Calculated properties

* 3R-niobium diselenide, -1.5% (0001) biaxial strain: optB88-vdW cell volume per atom 22.5 A^3/atom; vs experimental value: unstrained NbSe2 (R3m): volume = 21.62 Å³/atom (diffraction)
* Sn$_2$Pb$_3$S$_2$Se$_3$ (space group R3m, rhombohedral), +1.5% (001) biaxial strain: DFT (PBE) cell volume per atom 28.6 A^3/atom
* titanium monosulfide (space group P6$_3$/mmc, hexagonal): DFT (PBE) cell volume per atom 14.9 A^3/atom; vs experimental value: volume = 15.18 Å³/atom (diffraction)
* Hf2ZrTiO8 (space group P-4m2), +2.4% biaxial strain in the (001) plane: PET-OMAD-S (machine-learned potential) cell volume per atom 13.5 A^3/atom
* Zn$_2$YSi$_2$ (space group P$\bar{3}$m1, trigonal): PET-OMat-S (machine-learned potential) cell volume per atom 19.5 A^3/atom
* Ti$_2$ZrHfN$_4$ (space group F222, orthorhombic): MACE-MPA-0 (machine-learned potential) cell volume per atom 10.9 A^3/atom
* WSnSe$_4$ (space group P2/m, monoclinic), at a pressure of 3 GPa: rev-vdW-DF2 cell volume per atom 22.4 A^3/atom
* zinc-blende cadmium selenide: PET-OMat-S+D3(BJ) (machine-learned potential) cell volume per atom 28.7 A^3/atom; vs experimental value: CdSe (P63mc): volume = 28.05 Å³/atom (diffraction)
* Ba2ZnBi2 (space group Ibam): PET-MAD-S 1.6+D3(BJ) (machine-learned potential) cell volume per atom 37.3 A^3/atom; vs experimental value: volume = 36.96 Å³/atom (200 K, diffraction)
* silica (space group Fddd, orthorhombic), ε_[100] = +0.5%, uniaxial: DFT (PBE) cell volume per atom 14.1 A^3/atom; vs experimental value: unstrained SiO2 (P3221): volume = 12.58 Å³/atom (298 K, diffraction)
* ReMoSe$_2$Te$_2$ (space group P3m1, trigonal): r²SCAN+D3(BJ) cell volume per atom 22.9 A^3/atom
* GeSiO4 (space group Cmmm): DFT-LDA cell volume per atom 8.4 A^3/atom